DFT results

When Li3Sb (Fm-3m) is measured, the smallest direct gap is 3.1 eV (film, optical). Within HSE06 hybrid DFT, beta-trilithium antimonide (sheared by +1.2% between the [110] and [001] axes) is found to have a computed minimum direct band gap of 3.082 eV, a ΔE vs. the undeformed cell of 0.397 meV atom⁻¹ and a tangential stress of 0.614 GPa. Li2PbGeS3Se in Cm, no. 8 was studied in DFT-LDA, where its computed minimum direct band gap equals 2.039 eV.